Simulation summary

Q: What does rVV10 give for PtS$_{2}$ in P6$_{3}$mc, hexagonal (remark: doubtful: two programs disagree under rVV10)?
A: The κ$_{ph}$ ∥ c at 300 K is 3.504 W/m-K.
Experiment gives PtS2 (P-3m1) a thermal conductivity of 85.6 W/(m K) (film, 4 nm, in the basal plane, 295 K, optothermal Raman).

Task: estimate the EAM (force field) result for L12 Pt3Ni in Pm-3m.
Answer: average volume per atom 13.9 Å3/atom

Task: estimate the DFT-r2SCAN result for CrB$_{3}$ in R$\bar{3}$m, rhombohedral.
Answer: average volume per atom 7.9 Å3/atom

Task: estimate the r²SCAN+SOC result for Hf$_{2}$MoC$_{3}$ in C2/m, monoclinic.
Answer: average volume per atom 11.7 Å3/atom

Task: estimate the DFT-HSE06 result for Cr3N in P6322 (-4.5% biaxial strain in the (0001) plane).
Answer: calculated VBM–CBM gap 0.00 eV

Q: What does SevenNet-0 (machine-learned potential) give for Sc$_{3}$VRu$_{4}$ in P4/mmm, tetragonal?
A: The G$_{Hill}$ is 43.77 GPa, the VRH-averaged elastic modulus E is 121.7 GPa, the C$_{11}$ is 244.8 GPa, the C$_{12}$ is 133.3 GPa, the C$_{13}$ is 163.5 GPa and the C$_{33}$ is 267.1 GPa.

Q: What does PBEsol+SOC give for VGaRu$_{2}$ in P4/mmm, tetragonal?
A: The calculated VBM–CBM gap is 0.00 eV.

Q: What does DFT (LDA) give for ordered Mg$_{0.5}$Cd$_{0.5}$Se in P$\bar{4}$m2, tetragonal (-3.6% biaxial (001) strain at constant perpendicular cell length)?
A: The strain energy is 26.46 meV atom⁻¹ and the average in-plane stress (σ$_{xx}$ + σ$_{yy}$)/2 (tensile > 0) is -4.735 GPa.

Q: What does DFT (LDA) give for Ca$_{4}$GeAs in P4/mmm, tetragonal?
A: The average volume per atom is 27.1 Å3/atom.

Q: What does DFT-PBEsol give for Ag$_{2}$MgHgF$_{6}$ in R$\bar{3}$, rhombohedral?
A: The average volume per atom is 13.6 Å3/atom.

Q: What does MACE-MPA-0 (machine-learned potential) give for RuNi$_{2}$Si$_{3}$ in P4/mmm, tetragonal?
A: The heat of formation is -0.41 eV atom⁻¹.

Task: estimate the DFT-PBEsol result for CoGe$_{2}$ in Cmce, orthorhombic (+3% isotropic strain within the (100) plane).
Answer: calculated VBM–CBM gap 0.00 eV
In the lab, unstrained CoGe2 (phase not stated) shows a band gap of 0 eV (metallic, no gap).

Task: estimate the DFT-r2SCAN result for CuB2O4 in C2/c (remark: not the ground state).
Answer: average volume per atom 8.0 Å3/atom
Measurements on CuB2O4 (I-42d) find a volume of 8.82 Å³/atom (diffraction).

Task: estimate the DFT-HSE06 result for Rb$_{2}$NaRhI$_{4}$Br$_{2}$ in C2/m, monoclinic (pressure: 1 GPa).
Answer: calculated minimum direct band gap 2.317 eV

Task: estimate the PBEsol+DMFT result for Ti2SiGe3 in P3m1.
Answer: largest long-lived d-shell local moment in the paramagnetic state 0.068 μ_B and instantaneous d-shell moment (maximum over sites) 1.577 μ_B

Task: estimate the DFT-PBEsol result for TiTaCr$_{4}$ in F$\bar{4}$3m, cubic (+2% isotropic strain within the (110) plane).
Answer: average DOS within approximately ±0.2 eV of the Fermi level 0.655 states/eV per atom, strain energy 11.71 meV atom⁻¹ and average in-plane stress (σ$_{xx}$ + σ$_{yy}$)/2 (tensile > 0) 6.908 GPa

Task: estimate the DFT-PBEsol result for Ta5Nb3Pt4 in I4mm.
Answer: v$_{L}$ (polycrystal) 4.501 km/s, polycrystalline shear wave velocity 2.148 km/s and θ$_{D}$ from the mean sound velocity 280.7 K

Q: What does PET-OMat-S (machine-learned potential) give for MgScInGa in Pmmm, orthorhombic?
A: The lowest zone-centre optic mode frequency (negative when imaginary) is 107.8 cm⁻¹.

Q: What does DFT-PBEsol give for Hf$_{3}$TiGa$_{4}$Sb$_{4}$ in I4mm, tetragonal?
A: The v$_{L}$ (polycrystal) is 4.164 km/s, the polycrystalline shear wave velocity is 2.220 km/s and the θ$_{D}$ from the mean sound velocity is 271.2 K.

Task: estimate the DFT-r2SCAN result for L12 CrPd$_{3}$ (-1% [001] uniaxial strain).
Answer: net magnetic moment μ 0.00 μB/atom

Q: What does GW (G0W0@HSE06) give for B$_{2}$NP in R3m, rhombohedral (+4.5% biaxial (10$\bar{1}$0) strain at constant perpendicular cell length)?
A: The calculated minimum direct band gap is 2.044 eV.

Task: estimate the DFT (LDA) result for Cd$_{2}$Mg$_{5}$Se$_{7}$ in R3m, rhombohedral.
Answer: directionally averaged hole effective mass (harmonic mean) 0.435 m₀

Q: What does PBEsol+D3 give for In$_{2}$GaP$_{2}$As in C2, monoclinic (remark: doubtful: it includes the strain energy of another functional's geometry)?
A: The heat of formation is -0.25 eV atom⁻¹.

Task: estimate the DFT-HSE06 result for YHfInAl in P4mm, tetragonal.
Answer: average volume per atom 22.1 Å3/atom

Q: What does DFT-PBEsol give for Ti$_{6}$In$_{2}$P in P$\bar{6}$2m, hexagonal?
A: The average volume per atom is 17.2 Å3/atom.

Q: What does DFT-HSE06 give for LaInF$_{6}$ in Fm$\bar{3}$m, cubic?
A: The density is 3.568 g/cm^3, the average nearest-neighbor distance is 2.112 Å, the unit-cell parameter a is 8.813 Å and the ⟨d⟩ from the In site to its 6 NNs is 2.082 Å.

Task: estimate the DFT (LDA) result for Hf2RuZn in P4/mmm.
Answer: average volume per atom 16.5 Å3/atom

Task: estimate the DFT-PBEsol result for Mg$_{2}$Sc$_{2}$MoWO$_{8}$ in C2/m, monoclinic (+0.75% [010] uniaxial strain) (remark: not the ground state).
Answer: lowest zone-centre optic mode frequency (negative when imaginary) -359.7 cm⁻¹

Task: estimate the rMS-RPBEl result for K2PBr5 in C2 (remark: doubtful).
Answer: electron effective mass 1.25 m₀

Q: What does optB88-vdW give for YCuP$_{2}$ in I$\bar{4}$m2, tetragonal?
A: The average volume per atom is 18.1 Å3/atom.
Experiment gives YCuP2 (Cmme) a volume of 17.13 Å³/atom (diffraction).

Q: What does r²SCAN+D3(BJ) give for CdSbO2F in P21/m (+1% biaxial strain in the (100) plane)?
A: The calculated VBM–CBM gap is 2.57 eV.

Task: estimate the TPSSh result for CoAs2O6 in P-31m (remark: not the ground state).
Answer: highest spin moment of any atom 2.725 μ_B
Measurements on it find an ordered moment of 2.66 μB (for Co, low-temperature neutron powder diffraction).